Computed values

SevenNet-l3i5 (machine-learned potential) run on aluminum tantalum niobium oxide (Al2TaNbO8) (space group Cm, No. 8), -3% uniaxial deformation along [010] finished: atomic volume = 12.0 Å^3/atom
DFT (PBEsol) run on NiAs-type nickel bismuthide (space group P6_3/mmc, No. 194), -1% uniaxial deformation along [0001] finished: atomic volume = 18.8 Å^3/atom
DFT (PBE) run on strontium hafnium titanium oxide (Sr2HfTiO6) (space group Amm2, No. 38) finished: longest Sr–X distance (X = first-shell neighbor) = 3.205 angstrom
r2SCAN meta-GGA run on MgCd5S6 (space group P31m) finished: hole eff. mass (directional harmonic avg.) = 0.499 mₑ
DFT-LDA run on potassium sodium nickel fluoride (KNaNiF4) (space group Fmm2, No. 42) finished: maximum local spin moment = 1.523 Bohr magnetons
DFT (PBE) run on scandium titanium nitride (Sc3TiN4) (space group Pm-3m, No. 221), under biaxial strain of +1.5% in the (110) plane finished: D(E) averaged from about 0.2 eV below to about 0.2 eV above E_F = 0.175 states/eV per atom, elastic strain energy = 7.122 meV per atom, average in-plane stress (σ_xx + σ_yy)/2 (tensile > 0) = 7.024 GPa
PET-OMAD-S (machine-learned potential) run on magnesium tin nitride (MgSnN2) (space group R3m, No. 160) finished: polycrystalline shear modulus in the Voigt-Reuss-Hill approximation = 56.19 GPa, Young's modulus E in the Hill approximation = 145.7 GPa, second-order elastic constant C11 = 220.3 GPa, second-order elastic constant C12 = 86.58 GPa, second-order elastic constant C13 = 60.07 GPa, second-order elastic constant C33 = 222.9 GPa
AM05 run on lead tin telluride (Pb3SnTe4) (space group P4/mmm, No. 123), under biaxial strain of -1.2% in the (001) plane finished: hole eff. mass (directional harmonic avg.) = 0.059 mₑ, elastic strain energy = 4.049 meV per atom, average in-plane stress (σ_xx + σ_yy)/2 (tensile > 0) = -1.692 GPa
DFT (PBEsol) run on LaSi2NbO8 (space group I-4m2, No. 119), biaxially strained by +2.4% in the (100) plane, cell otherwise fixed finished: elastic strain energy = 19.11 meV per atom, average in-plane stress (σ_xx + σ_yy)/2 (tensile > 0) = 10.59 GPa
GFN1-xTB (tight binding) run on Ge5Si3 (space group Pmm2, No. 25), -1.5% uniaxial deformation along [100] finished: atomic volume = 23.3 Å^3/atom
DFT (PBE) run on sodium manganese arsenide (NaMnAs) (space group P4/nmm, No. 129), under biaxial strain of -1.2% in the (110) plane (remark: doubtful: the gap is so narrow that the bands may be inverted) finished: hole eff. mass (directional harmonic avg.) = 0.389 mₑ
DFT (PBEsol) run on RuSi2 (space group Fm-3m) finished: ρ = 5.853 g/cm3, mean nearest-neighbour distance = 2.438 angstrom, unit-cell edge length a = 5.630 angstrom, ⟨d_NN⟩ (Ru site, 8-fold coordination) = 2.438 angstrom
PET-OMat-S (machine-learned potential) run on tin silicide (SnSi7) (space group P-43m, No. 215), +1.5% uniaxial deformation along [110] finished: elastic strain energy = 1.751 meV per atom, axial stress under uniaxial loading (tensile positive) = 1.788 GPa
PBEsol+D3(BJ) run on Pb2SbI (space group P3m1, No. 156) finished: atomic volume = 37.7 Å^3/atom
r2SCAN meta-GGA run on WMo (space group Cmmm) finished: atomic volume = 15.8 Å^3/atom
DFT (PBEsol) run on scandium niobate (ScNbO4) (space group Cmmm, No. 65), +2.4% [100]/[001] shear strain finished: CBM effective mass = 0.82 mₑ
DFT (PBEsol) run on ytterbium magnesium antimonide (YbMg2Sb2) (space group P-3m1, No. 164), under biaxial strain of -1.5% in the (0001) plane finished: unit-cell edge length a = 4.555 angstrom, c-axis lattice parameter = 7.482 angstrom, ρ = 5.746 g/cm3, mean nearest-neighbour distance = 2.883 angstrom, shortest Mg–neighbor distance in the first coordination shell = 2.809 angstrom, longest Mg–X distance (X = first-shell neighbor) = 2.924 angstrom; vs experiment: unstrained YbMg2Sb2 (P-3m1): a = 4.65, c = 7.54 Å (diffraction)
PBE0@PBE run on AgH4BiO4 (space group P2/m, No. 10) finished: calculated energy band gap = 3.49 eV
PET-MAD-S 1.6 (machine-learned potential) run on SiGe7 (space group Amm2, No. 38) (remark: without LO-TO splitting) finished: highest phonon wavenumber at q = 0 (without LO–TO splitting) = 378 cm⁻¹
PET-OMat-S (machine-learned potential) run on ZB indium phosphide, -2.25% strain along the [110] axis, no transverse cell relaxation (remark: without LO-TO splitting) finished: highest phonon wavenumber at q = 0 (without LO–TO splitting) = 294 cm⁻¹; vs experiment: unstrained InP (zinc blende, F-43m): highest zone-centre phonon 302 cm⁻¹ (confocal micro-Raman)
DFT-LDA run on Hf3ZrO8 (space group P-42m), +1% biaxial strain in the (001) plane (remark: doubtful) finished: hole eff. mass (directional harmonic avg.) = 1.634 mₑ
DFT (PBE) run on Mg4ZnSe5 (space group I4/m) finished: second-order elastic constant C33 = 114.1 GPa, second-order elastic constant C44 = 42.24 GPa, Poisson's ratio (Voigt–Reuss–Hill average) = 0.235, speed of sound (longitudinal, polycrystalline) = 5.088 km/s, v_t (polycrystal) = 2.992 km/s, Debye temperature from elastic constants = 360.3 K
DFT (PBE) run on Ti3C2Si (space group P6_3/mmc, No. 194), biaxially strained by +1.6% in the (0001) plane, cell otherwise fixed finished: D(E) averaged from about 0.4 eV below to about 0.4 eV above E_F = 0.322 states/eV per atom, elastic strain energy = 7.057 meV per atom, average in-plane stress (σ_xx + σ_yy)/2 (tensile > 0) = 6.796 GPa
DFT-LDA run on sinoite (disilicon dinitride oxide), under biaxial strain of +2% in the (001) plane finished: lowest zone-center optical phonon frequency (negative if imaginary) = 181.9 cm⁻¹
DFT-LDA run on MgCdTe2 (space group P4/mmm) (remark: without LO-TO splitting) finished: highest phonon wavenumber at q = 0 (without LO–TO splitting) = 159 cm⁻¹
DFT (PBE) run on Ni-Fe-Co compound Ni2FeCo (space group Pmm2, No. 25) finished: heat of formation = -0.01 eV per atom
GFN1-xTB (tight binding) run on GeSi3C4 (space group Pm, No. 6) finished: atomic volume = 15.0 Å^3/atom
PBE+U run on Gd-Mn-Zn compound GdMn4Zn8 (space group I4/mmm, No. 139) finished: maximum local spin moment = 7.080 Bohr magnetons
PET-MAD-S 1.6 (machine-learned potential) run on potassium thallium bromide (KTlBr2) (space group P-3m1, No. 164) finished: second-order elastic constant C44 = 11.32 GPa, Poisson's ratio (Voigt–Reuss–Hill average) = 0.310, speed of sound (longitudinal, polycrystalline) = 2.389 km/s, v_t (polycrystal) = 1.254 km/s, Debye temperature from elastic constants = 125.3 K
PBE0 run on indium gallium phosphide (InGaP2) (space group R3m, No. 160), lattice parameters set to InGaAs2 values finished: calculated direct band gap = 1.542 eV; vs experiment: unstrained Ga0.5In0.5P (CuPt-ordered, R3m): band gap 1.85 eV (298 K, ordered alloy, smallest gap observed)
r2SCAN meta-GGA run on zirconium beryllium silicide (ZrBeSi) (space group P6_3/mmc, No. 194), under biaxial strain of +1.5% in the (10-10) plane finished: calculated energy band gap = 0.00 eV
HSE06 hybrid DFT run on hafnium titanium oxide (HfTi3O8) (space group Cmmm, No. 65) finished: calculated energy band gap = 3.44 eV